First-principles data

- Cs$_{2}$PdSe$_{8}$ (space group #142), on the r2SCAN+rVV10 structure: HISS calculated min. direct gap 2.41 eV
- yttrium aluminum garnet (Y$_{3}$Al$_{5}$O$_{12}$), on the r2SCAN structure: r2SCAN with spin-orbit coupling calculated min. direct gap 5.09 eV; vs experiment: band gap = 8.0 eV
- ThOS (space group #129), on the r2SCAN structure: r2SCAN0 calculated min. direct gap 3.03 eV; vs experiment: optical gap = 2.22 eV (at an unstated temperature, by optical absorption, on a single crystal)
- chalcopyrite LiInTe$_{2}$: HSE06+D3 calculated min. direct gap 2.47 eV; vs experiment: band gap = 1.5 eV (tetragonal, direct)
- kesterite-type Cu$_{2}$ZnGeSe$_{4}$, on the r2SCAN structure: DD-r2SCANH with spin-orbit coupling calculated min. direct gap 0.77 eV; vs experiment: band gap = 1.38 eV (powder, diffuse reflectance)
- ErPO$_{4}$ (space group #141): r2SCANh (remark: 4f levels left out) calculated min. direct gap 7.95 eV
- Pb$_{4}$Ga$_{4}$GeS$_{12}$ (space group #114), on the r2SCAN structure: r2SCANh calculated min. direct gap 3.33 eV; vs experiment: band gap = 2.35 eV (tetragonal, approximate)
- RbPb$_{2}$Cl$_{5}$ (space group #14), on the r2SCAN+rVV10 structure: r2SCANh calculated min. direct gap 4.80 eV; vs experiment: band gap = 4.83 eV (monoclinic)
- Gd(NO$_{3}$)(OH)$_{2}$ (space group #4): DFT-HSE06 calculated min. direct gap 5.80 eV
- crocoite (PbCrO$_{4}$), on the r2SCAN structure: GLLB-SC calculated min. direct gap 2.46 eV; vs experiment: band gap = 2.3 eV (monazite, monoclinic P21/n, optical absorption)
- β-NaFeO2-type LiGaS$_{2}$: B3LYP calculated min. direct gap 4.30 eV; vs experiment: band gap = 4.15 eV (orthorhombic Pna21, single crystal, optical absorption)
- LaFeO$_{3}$ perovskite (space group #62): DFT-HSE06 calculated min. direct gap 3.64 eV
- tetragonal TlInTe$_{2}$ (space group #140): r2SCANh calculated min. direct gap 1.46 eV
- rhodochrosite (manganese carbonate) (space group R-3c, no. 167): r2SCANh calculated min. direct gap 4.96 eV
- K$_{2}$PdSe$_{10}$ (space group #55): PBE0 calculated min. direct gap 2.54 eV
- calcite-type NiCO$_{3}$: PBE+U calculated min. direct gap 3.80 eV